{"compound": "PtZr", "space_group": "#63", "method": "rev-vdW-DF2", "average volume per atom [Å³/atom]": 19.1, "expt.": "PtZr (Pm-3m): volume = 18.13 Å³/atom (diffraction)"}